First-principles data

With PBEsol, we obtain for a (010)-oriented film of WIrCo2 intermetallic (t_film ≈ 9 Å, surface ∥ parent {10-10}_hex, Ni replacing the outermost Ir) a work function φ of 4.94 eV.
Calculations on a (11-20)-oriented ordered In0.25Al0.75P0.25As0.75 surface in R3m (8.1 Å thin film) with HISS (remark: doubtful: it includes the strain energy of another functional's geometry) yield a γ_surf of 0.84 J/m2.
Calculations on the (0 1 0) face of TiRh6Al5 intermetallic in Cmmm (19.0 Å thin film) with PBEsol yield a γ_surf of 1.87 J/m2.
With SevenNet-l3i5 (machine-learned potential), we obtain for Te substituting for Be (Te_Be) in zinc-blende beryllium sulfide (sublattice concentration 1/27) a substitutional energy of 4.29 eV.
With HSE12s, we obtain for Si substituting for Al in YGaAl2 in P4/mmm (1 in 16) a density of states N(E) averaged over approximately EF ± 0.4 eV of 0.311 states/eV per atom.
Calculations on the (1 1 0) face of manganese rhodium antimonide (MnRhSb) in F-43m (4.2 Å thin film) with PBEsol+SOC yield a work function φ of 4.36 eV.
With r²SCAN+SOC, we obtain for Au substituting for Cu (Au_Cu) in strontium copper oxide (SrCu2O3) in Cmmm (sublattice concentration 1/12) (remark: doubtful: it includes the strain energy of another functional's geometry) a substitutional energy of 1.66 eV.
With SevenNet-0 (machine-learned potential), we obtain for a neutral N interstitial in Ca5Sn2Sb in I4/mcm (32-atom cell, from the pure elements) a defect formation energy of -1.25 eV.
With r2SCAN, we obtain for titanium vanadium silicide (Ti2VSi2) in P4/mbm a lattice parameter a of 6.450 angstrom and a c-axis lattice parameter of 3.476 angstrom.
Calculations on Mg substituting for Ca (Mg_Ca) (6-fold site) in calcium palladium oxide (Ca4PdO6) in R-3c (sublattice concentration 1/16) with MS-B86bl (remark: doubtful: it includes the strain energy of another functional's geometry) yield a substitutional energy of 0.50 eV.
With r2SCAN, we obtain for a (11-20)-oriented ordered Mg0.25Zn0.75S0.75Se0.25 surface in P3m1 (9.7 Å thin film) an electron affinity of 3.23 eV.
Calculations on a nanosheet of ZrTeS4 in P2/m (2-layer slab) with optB86b-vdW yield a computed band gap of 1.17 eV.
Calculations on the (1 0 0) face of calcium iridium platinum silicide (CaIrPtSi2) in P4/nmm (4.1 Å thin film) with MVS yield a density of states N(E) averaged over approximately EF ± 0.2 eV of 0.255 states/eV per atom.
Calculations on Hg substituting for Al (site 1 of 2) in InGaAl2N4 in I-4 (1 in 8) with r2SCAN yield a lattice parameter a of 4.587 angstrom, a c-axis lattice parameter of 9.263 angstrom, an average distance from the impurity site to the 4 nearest atoms of 2.221 angstrom and a volume change per atom of 3.248 %.
Calculations on ordered MgSn0.5Si0.5As2 in I-4 with MACE-MPA-0 (machine-learned potential) yield an elastic stiffness coefficient c44 of 29.83 GPa, an isotropic Poisson ratio (VRH) of 0.347, a longitudinal acoustic velocity (polycrystalline average) of 4.868 km s⁻¹, a transverse sound velocity vt of the polycrystalline aggregate of 2.353 km s⁻¹ and a Debye temperature from elastic constants of 265.4 K.
Calculations on a (1 1 0)-oriented Ag2GeTe3 surface in Cmc21 (13.2 Å thin film) with PBEsol yield an electron affinity of 4.42 eV.
Calculations on magnesium heptaboride in Imma with HSE06 yield a computed maximum gap around the Fermi energy of 2.168 eV and a computed energy gap between occupied and unoccupied states of 2.168 eV. Measurements on MgB7 (Imma) find a band gap of 1.9 eV (single crystal, UV-vis spectroscopy).
With HSE06, we obtain for Ti substituting for Sc (site 1 of 3) in Sc3AlN4 in Pmmn (8.33% Ti) a computed maximum gap around the Fermi energy of 1.113 eV and a computed energy gap between occupied and unoccupied states of 0.000 eV.
With r2SCAN, we obtain for a neutral O vacancy (V_O) in K2NiPbN6O12 in Fm-3 (simulation box of 44 atoms) an average outward breathing displacement of the defect's nearest neighbours of -0.081 angstrom and a largest host-atom relaxation distance of 0.132 angstrom.
Calculations on Rb substituting for Cs (Rb_Cs) in Cs2SbOF5 in I4mm (sublattice concentration 1/8) with r²SCAN+SOC yield a substitutional energy of 0.15 eV.
With PBEsol, we obtain for a neutral Co-on-Cu antisite defect (Co_Cu) (next to 8 Al, 5 Cu and 1 Ru) in Ru2CoCu2Al5 intermetallic in P4mm (40-atom cell, chemical potentials of the pure elements) a defect formation energy of -0.44 eV.
With HSE06, we obtain for the (1 0 0) face of hafnium zirconium niobium nitride (Hf2ZrNbN4) in I-4m2 (6.7 Å thin film) a computed band gap of 0.00 eV.
Calculations on a nanosheet of PtSSe in Cm (2-layer slab) with r²SCAN+D3(BJ) (remark: doubtful) yield an electron affinity of 4.48 eV.
Calculations on In substituting for Zr (In_Zr) in ZrGe2N4 in Cc (16.7% In substitution) with HSE06 yield a lattice parameter a of 6.472 angstrom, a b-axis length of 9.963 angstrom, a c-axis lattice parameter of 5.883 angstrom, an average distance from the impurity site to the 6 nearest atoms of 2.296 angstrom and a volume change per atom of 0.937 %.
With r2SCAN, we obtain for Bi substituting for Mg (site 1 of 3) in Mg3CdZn2S6 in Cm (1 in 9) a lattice parameter a of 13.33 angstrom, a b-axis length of 3.981 angstrom, a c-axis lattice parameter of 11.30 angstrom, an average distance from the impurity site to the 4 nearest atoms of 2.811 angstrom and a volume change per atom of 2.411 %.
With r²SCAN+SOC, we obtain for S substituting for Sb (S_Sb) in ordered In0.75Al0.25As0.75Sb0.25 in Pmm2 (sublattice concentration 1/4) (remark: doubtful: it includes the strain energy of another functional's geometry) a substitutional energy of -0.30 eV.
With r2SCAN, we obtain for the (11-20) face of manganese gold carbide (Mn2AuC) in R-3m (7.2 Å thin film) (remark: doubtful) a γ_surf of 1.84 J/m2.
With SevenNet-l3i5 (machine-learned potential), we obtain for LaAuCuGa2 intermetallic in P4/nmm an E_f of -0.59 eV per atom.
With r2SCAN, we obtain for a (0 0 1)-oriented ordered Si0.5Sn0.5 surface in P4322 (slab thickness 5.9 Å, H-passivated) an electron affinity of 3.27 eV.
Calculations on Cs2Rb2OBr2 in I4/mmm with r2SCAN yield a lattice parameter a of 5.514 angstrom and a c-axis lattice parameter of 17.98 angstrom.
Calculations on Mo substituting for Ti (next to 4 Ga and 8 Ti) in Ti2Ga in Cmcm (1 in 24) with r2SCAN yield a substitutional energy of -0.11 eV.
Calculations on the (0 0 1) face of zirconium niobium carbide (Zr2Nb2C3) in C2/m (5.3 Å thin film) with r2SCAN yield a γ_surf of 2.36 J/m2.